Task: estimate the GGA-PBEsol result for Gd2O3 [P-3m1, no. 164] (on the lattice of Y2O3) (remark: without LO-TO splitting).
Answer: top zone-centre optical mode 508 cm^-1
Experiment gives unstrained Gd2O3 (Ia-3) a highest zone-centre phonon of 569 cm⁻¹ (powder, Raman).

Task: estimate the PET-MAD-S 1.6+D3(BJ) (machine-learned potential) result for AlB5N5P [Cm, no. 8] (remark: without LO-TO splitting).
Answer: top zone-centre optical mode 1411 cm^-1